DFT results

formula & space group & case & measured & method & remark & result \\
\hline
La2PtGe & Amm2, #38 & - & - & r²SCAN & - & EPC constant λ 0.318; electron mean free path λ (300 K) 6.870 nm \\
Ta3Ru & Pm-3n, #223 & - & - & r²SCAN & - & EPC constant λ 0.394; electron mean free path λ (300 K) 5.458 nm \\
Ta2VCN2 & Cm, #8 & constrained to the Ta2NbCN2 lattice & - & r²SCAN & - & EPC constant λ 0.518; electron mean free path λ (300 K) 2.577 nm \\
MnP-type WP & Pnma, #62 & - & electron–phonon coupling constant = 0.453 (single crystal, by McMillan's formula, McMillan formula) & r²SCAN & - & EPC constant λ 0.480; electron mean free path λ (300 K) 4.724 nm \\
HfTiGeSi3 & C2, #5 & - & - & r²SCAN & - & EPC constant λ 0.359; electron mean free path λ (300 K) 10.57 nm \\
Ta2WTi3 & Amm2, #38 & constrained to the Ta2WMo3 lattice & - & PBEsol & - & EPC constant λ 1.194; electron mean free path λ (300 K) 1.727 nm \\
VPd2Zn & P4/mmm, #123 & constrained to the VPd2Au lattice & - & PBEsol & doubtful & EPC constant λ 0.412 \\
CoNi2IrAl4 & Pmmm, #47 & - & - & r²SCAN & - & EPC constant λ 0.239; electron mean free path λ (300 K) 13.61 nm \\
La2AgIn3 & Cm, #8 & - & - & r²SCAN & - & EPC constant λ 0.442; electron mean free path λ (300 K) 4.724 nm \\
In2NAs & P3m1 & -1.5% biaxial strain in the (10-10) plane & - & r²SCAN & doubtful & EPC constant λ 0.270; electron mean free path λ (300 K) 10.90 nm \\
CaLaPdAu & Amm2, #38 & constrained to the CaLaPdCu lattice & - & r²SCAN & - & EPC constant λ 0.356; electron mean free path λ (300 K) 6.656 nm \\
ZrNbMoCu & F-43m & - & - & r²SCAN & - & EPC constant λ 0.602; electron mean free path λ (300 K) 3.447 nm \\
Ca2ScN3 & Immm & - & - & PBEsol & doubtful: a missing or small moment may come from starting with too little spin, or none & EPC constant λ 0.435; electron mean free path λ (300 K) 4.337 nm \\
Au3Cu & Cmmm, #65 & - & - & PBEsol & - & EPC constant λ 0.199; electron mean free path λ (300 K) 28.05 nm \\
Hf2ZrWN4 & Pmm2, #25 & - & - & r²SCAN & - & EPC constant λ 0.577; electron mean free path λ (300 K) 3.788 nm \\
rock-salt TaC & Fm-3m & +1.6% biaxial strain in the (110) plane, other dimensions held & unstrained TaC (rock salt, Fm-3m): electron–phonon coupling constant = 0.65 (powder, by McMillan's formula, specific heat and Tc with McMillan formula) & r²SCAN & doubtful & EPC constant λ 1.192; electron mean free path λ (300 K) 2.821 nm \\